Computed values

TPSS predicts that BaY2N2 (#139) has a calculated electronic band gap of 0.00 eV.
DFT-PBEsol gives SrCo2NiF8 (#10) (remark: not the ground state; doubtful: the gap is so narrow that the bands may be inverted) a harmonic average of the effective mass of holes over crystal directions of 6.154 m₀.
DFT-r2SCAN gives BiScTe3 (R3m) a conduction-band effective mass of 0.12 m₀.
MACE-MPA-0 (machine-learned potential) predicts that HfMnCrO6 (P312) (remark: without LO-TO splitting) has a highest optical phonon frequency at Γ of 668 cm^-1.
DFT-HSE06 gives KFeF6 (#148) (remark: doubtful: it includes the strain energy of another functional's geometry) a ΔEf of -2.09 eV/atom.
DFT-PBEsol gives SrCoGaO6 (#149) (remark: doubtful: the run may have ended in a false, metastable or unconverged electronic or spin state) a V/N of 12.7 Å³/atom.
TM gives Ga2Al2NSb3 (#5) (remark: doubtful: the cell isn't fully relaxed) a ΔEf of -0.14 eV/atom.
DFT-HSE06 predicts that AgZnGaS3 (#8) has a calculated minimum direct energy gap of 1.973 eV.
DFT-PBEsol predicts that niobium gallium carbide MAX phase has a V/N of 14.2 Å³/atom.
PET-OMat-S (machine-learned potential) gives Rb2TiBr4I2 (#12) (remark: without LO-TO splitting) a highest optical phonon frequency at Γ of 249 cm^-1.
r2SCAN+D3(BJ) predicts that InSe3 (#63) has a V/N of 23.6 Å³/atom.
DFT-r2SCAN predicts that Nb3VPt8 (Immm) has a crystallographic density Dx of 16.47 g/cm3, an average nearest-neighbor distance ⟨dNN⟩ of 2.718 Å, a unit-cell parameter a of 4.767 Å, a unit-cell edge length b of 8.394 Å, a length of lattice vector c of 9.527 Å and an average distance from the V site to its 10 nearest neighbors of 2.742 Å.
DFT-HSE06 predicts that Ba2LaTaO6 (#148) (uniaxial strain ε = +1.5% along [1-100]) (remark: doubtful) has a harmonic average of the effective mass of holes over crystal directions of 1.602 m₀.
r2SCAN+SOC predicts that Ge4Si7C (#156) has a V/N of 19.3 Å³/atom.
DFT-r2SCAN predicts that Ir3CuAl4 (#10) has a density of electronic states g(E) within roughly 0.2 eV on either side of the Fermi level of 0.323 states/eV per atom.
DFT-PBEsol predicts that ZnHfO3 (R-3) has an εs of 19.9.
DFT-PBEsol predicts that MnFeSn2 (P4/mmm) (remark: not the ground state) has a crystallographic density Dx of 9.160 g/cm3, an average nearest-neighbor distance ⟨dNN⟩ of 2.737 Å, a unit-cell parameter a of 4.478 Å, a length of lattice vector c of 3.148 Å and an average distance from the Sn site to its 8 nearest neighbors of 2.737 Å.
PET-OMat-S (machine-learned potential) gives HfTi2Cu (#123) a V/N of 17.1 Å³/atom.
vdW-DF-C09 gives Sr3IrO6 (Fm-3m) (remark: doubtful: it includes the strain energy of another functional's geometry) a ΔEf of -2.30 eV/atom.
EAM (force field) gives TiTaCo4Ni2 (#25) a V/N of 12.3 Å³/atom.
rev-vdW-DF2 predicts that Ca2MnI6 (#162) has a magnetic moment of 0.56 μ_B/atom.
PET-OMat-S (machine-learned potential) predicts that Sc2MnCuC (P4/mmm) (remark: not the ground state) has a V/N of 15.1 Å³/atom.
rVV10 predicts that C4H5BrIN3 (P-1) (remark: without LO-TO splitting) has a highest optical phonon frequency at Γ of 3395 cm^-1.
DFT-r2SCAN predicts that Ba3Al2GeSi (#15) has a V/N of 31.8 Å³/atom.
PBE0 gives brownmillerite-type Sr2In2O5 (ε_biax = -1.6% in the (100) plane) a calculated electronic band gap of 2.95 eV.
DFT-PBEsol predicts that BaCdPF (#129) has a ΔEf of -1.86 eV/atom.
r2SCANh predicts that Hf2ZrSn2Se10 (#164) (ε_biax = +2% in the (0001) plane) has a calculated electronic band gap of 1.31 eV.
PET-OMat-S (machine-learned potential) predicts that ZrAgGe (#139) has a B0 of 108 GPa.
DFT-HSE06 gives InAlNSb (#156) a density of electronic states g(E) within roughly 0.2 eV on either side of the Fermi level of 0.117 states/eV per atom.
r2SCAN+rVV10 gives C5H5NO3S (#14) (at 2 GPa) a conduction-band effective mass of 1.82 m₀.
As measured, unstrained Mo2S3 (P21/m) has a volume of 16.48 Å³/atom (diffraction). DFT-PBEsol predicts that molybdenum(III) sulfide (Mo2S3) (#11) (uniaxial strain ε = +1% along [010]) has a V/N of 16.0 Å³/atom.
In experiments on unstrained BiOBr (P4/nmm), the volume is 20.64 Å³/atom (diffraction). rev-vdW-DF2 gives tetragonal bismuthyl bromide (ε_biax = -4.5% in the (001) plane) a V/N of 20.7 Å³/atom.